First-principles data

Formula & Space group & System & Functional & Remark & Result & lab value \\
\hline
InPtRuSb & Cm & - & SevenNet-l3i5 (machine-learned potential) & - & V/N 19.6 Å^3/atom & - \\
NiAs-type AlP & - & (0001) biaxial strain, ε = +0.5% & PET-OMat-S (machine-learned potential) & - & V/N 16.3 Å^3/atom & - \\
S8SnTi2W & C2/m & - & TPSS & doubtful: it includes the strain energy of another functional's geometry & heat of formation -0.85 eV per atom & - \\
AuBS2 & I-42d & - & DFT (PBE) & - & V/N 16.2 Å^3/atom & - \\
Be2AsI & P3m1 & - & HSE06 hybrid DFT & - & calculated direct band gap 2.871 eV & - \\
Sc2B2SbP3 & Fmm2 & - & DFT (PBEsol) & - & electronic DOS in a window of about ±0.2 eV centered on the Fermi energy 0.614 states/eV per atom & - \\
IrO2 & P42/mnm & - & DFT (PBEsol) & - & lowest zone-centre optic mode frequency (negative when imaginary) 177.3 1/cm & - \\
Cd2O3Zn & C2/m & - & DFT (PBEsol) & - & V/N 13.1 Å^3/atom & - \\
Al2InN6Sc2Y & C2 & +0.8% [010] uniaxial strain & PET-OMAD-S (machine-learned potential) & - & strain energy per atom 0.706 meV atom⁻¹; σ (uniaxial, tension positive) 2.604 GPa & - \\
MgO2Zn & R-3m & (0001) plane strained biaxially by -2.4%, remaining dimensions unchanged & DFT (PBE) & without LO-TO splitting & highest-frequency Γ mode without LO–TO splitting 554 1/cm & - \\
MgS2Se2Zn3 & P3m1 & P = 8 GPa & GLLB-SC & - & conduction-band effective mass 0.21 m_0 & - \\
AsBIn2P2 & Imm2 & - & MACE-MPA-0 (machine-learned potential) & without LO-TO splitting & highest-frequency Γ mode without LO–TO splitting 500 1/cm & - \\
As2MgSi & R-3m & - & DFT (PBE) & - & density 4.360 g/cm^3; mean NN distance 2.625 angstrom; lattice parameter along the a axis 3.668 angstrom; c-axis lattice parameter 19.83 angstrom; mean bond length between the As site and its 6 nearest neighbours 2.692 angstrom & - \\
Si2VZr & Pmc2_1 & - & PET-MAD-S 1.6 (machine-learned potential) & - & V/N 15.4 Å^3/atom & - \\
O2Ti & R-3m & - & CHGNet 0.3.0+D3(BJ) (machine-learned potential) & - & V/N 24.6 Å^3/atom & O2Ti (P42/mnm): volume 10.39 Å³/atom (300 K, diffraction) \\
NbSi8TiV2 & Pmm2 & (001) biaxial strain, ε = +1% & PET-OMat-S (machine-learned potential) & - & strain energy per atom 2.705 meV atom⁻¹; average in-plane stress (tensile positive) 3.066 GPa & - \\
Ge2O6Zr & C222 & - & DFT (PBEsol) & - & conduction-band effective mass 0.90 m_0 & - \\
NiAs-type NbS & - & - & r2SCAN meta-GGA & - & density 6.523 g/cm^3; mean NN distance 2.573 angstrom; lattice parameter along the a axis 3.205 angstrom; c-axis lattice parameter 7.152 angstrom; minimum pair distance r_min around Nb sites 2.573 angstrom & a = 3.32, c = 6.46 Å (NiAs type, 298 K) \\
hexagonal MoTe2 & - & P = 1.5 GPa & r2SCAN+rVV10 & - & harmonic mean of the directional hole effective masses 1.296 m_0 & - \\
Sb2SrV & I4/mmm & constrained to the SrVBi2 lattice & DFT (PBEsol) & - & mean NN distance 3.038 angstrom; average distance from the Sb site to the atoms in its nearest-neighbour shell 3.136 angstrom & - \\
BrCl2La & Pm & +3% [100] uniaxial strain & DFT (PBE) & - & strain energy per atom 2.177 meV atom⁻¹; σ (uniaxial, tension positive) 0.779 GPa & - \\
rock-salt CSi & - & - & DFT (PBE) & - & heat of formation 0.47 eV per atom & CSi (cubic, beta, F-43m): formation enthalpy -65.3 kJ/mol (298.15 K) \\
FeNi3 & R-3m & -2.4% [0001] uniaxial strain & DFT (PBEsol) & - & ⟨ε_⊥⟩ 0.568 % & - \\
LiAlO2 & P63/mmc & - & DFT (PBE) & - & V/N 10.0 Å^3/atom & LiAlO2 (P41212): volume 10.52 Å³/atom (diffraction) \\